{"formula": "triclinic Ag1 Au1 La2 O4", "sg": "No. 2", "case": "+2% uniaxial strain parallel to [010]", "xc": "PBEsol", "computed smallest valence-to-conduction band gap at the same k-point [eV]": 1.696}
{"formula": "trigonal La2 Lu1 O9 Y3", "sg": "No. 156", "case": "(10-10) biaxial strain, ε = +0.8%", "xc": "r2SCAN", "computed smallest valence-to-conduction band gap at the same k-point [eV]": 4.497}
{"formula": "β-indium monoselenide", "sg": "No. 194", "case": "+2% uniaxial strain parallel to [0001]", "expt.": "unstrained InSe (P63/mmc): band gap 1.27 eV (300 K, optical absorption)", "xc": "GW (G₀W₀@HSE06)", "computed smallest valence-to-conduction band gap at the same k-point [eV]": 1.722}
{"formula": "trigonal Bi1 Ga2 O6 Sc1", "sg": "No. 147", "xc": "PBEsol", "computed smallest valence-to-conduction band gap at the same k-point [eV]": 2.388}
{"formula": "BaCaSr2Zn2Bi4", "sg": "Cm", "case": "+3% biaxial strain in the (001) plane", "xc": "HSE06", "computed smallest valence-to-conduction band gap at the same k-point [eV]": 0.254}
{"formula": "C19Cr2Fe3O19Sb2", "sg": "P-1", "case": "-1% uniaxial strain along [010]", "xc": "HSE06", "computed smallest valence-to-conduction band gap at the same k-point [eV]": 2.813}
{"formula": "MgV2O2F8", "sg": "C2/m", "case": "+2% biaxial strain in the (001) plane, other dimensions held", "xc": "LDA", "computed smallest valence-to-conduction band gap at the same k-point [eV]": 3.412}
{"formula": "ZnGeF6", "sg": "P-31c", "xc": "HSE06", "computed smallest valence-to-conduction band gap at the same k-point [eV]": 7.048}
{"formula": "monoclinic F6 N1 O2 P1", "sg": "No. 12", "case": "(001) biaxial strain, ε = +1%", "xc": "B1WC", "computed smallest valence-to-conduction band gap at the same k-point [eV]": 5.403}
{"formula": "trigonal bismuth oxide (Bi2O3)", "sg": "No. 159", "expt.": "Bi2O3 (β, tetragonal, P-421c): band gap 2.58 eV", "xc": "HSE06", "computed smallest valence-to-conduction band gap at the same k-point [eV]": 2.451}
{"formula": "tetragonal Al1 In1 Na2 S4", "sg": "No. 82", "case": "fixed Na2InAlSe4 cell", "xc": "DD-PBE0", "computed smallest valence-to-conduction band gap at the same k-point [eV]": 3.899}
{"formula": "AlSbSe", "sg": "P21/m", "xc": "RS-DDH", "computed smallest valence-to-conduction band gap at the same k-point [eV]": 2.180}
{"formula": "C4H6N6Se3", "sg": "C2/c", "xc": "rVV10", "computed smallest valence-to-conduction band gap at the same k-point [eV]": 1.062}
{"formula": "trigonal Se1 Sn2 Te3 Zn2", "sg": "No. 156", "xc": "HSE06", "computed smallest valence-to-conduction band gap at the same k-point [eV]": 1.428}
{"formula": "orthorhombic carbon disulfide (CS2)", "sg": "No. 64", "xc": "LDA", "computed smallest valence-to-conduction band gap at the same k-point [eV]": 2.308}
{"formula": "trigonal Be1 Cd3 Se6 Zn2", "sg": "No. 156", "xc": "B3LYP", "computed smallest valence-to-conduction band gap at the same k-point [eV]": 2.040}
{"formula": "monoclinic C14H8N2", "sg": "No. 4", "xc": "PBEsol+D3(BJ)", "remark": "doubtful: this method may have relaxed the cell to another structure than the given one", "computed smallest valence-to-conduction band gap at the same k-point [eV]": 2.694}
{"formula": "β-acetonitrile (C2H3N)", "case": "at 1 gigapascals", "xc": "PBEsol+D3(BJ)", "computed smallest valence-to-conduction band gap at the same k-point [eV]": 6.019}
{"formula": "monoclinic Cd1 Cs4 Ge2 Zn1", "sg": "No. 12", "case": "(001) biaxial strain, ε = +1.5%", "xc": "PBEsol", "computed smallest valence-to-conduction band gap at the same k-point [eV]": 0.275}
{"formula": "SbN9", "sg": "R-3", "xc": "r2SCAN+D3(BJ)", "computed smallest valence-to-conduction band gap at the same k-point [eV]": 2.991}
{"formula": "monoclinic Ga2 Ge1 In2 O8", "sg": "No. 12", "case": "(001) biaxial strain, ε = -3%", "xc": "HSE06@PBE", "computed smallest valence-to-conduction band gap at the same k-point [eV]": 3.623}
{"formula": "h-boron nitride", "sg": "No. 194", "expt.": "BN (hexagonal (layered), P63/mmc): smallest direct gap 6.42 eV (film, 300 K, photocurrent excitation spectroscopy)", "xc": "GW (G₀W₀@PBE)", "computed smallest valence-to-conduction band gap at the same k-point [eV]": 5.127}
{"formula": "monoclinic cesium tetrafluoroantimonate(III) (CsSbF4)", "sg": "No. 5", "xc": "DD-r2SCANH", "computed smallest valence-to-conduction band gap at the same k-point [eV]": 7.973}
{"formula": "trigonal Ag3 Sb2 Y1", "sg": "No. 164", "case": "fixed LaAg3Sb2 cell", "xc": "HSE06", "computed smallest valence-to-conduction band gap at the same k-point [eV]": 0.643}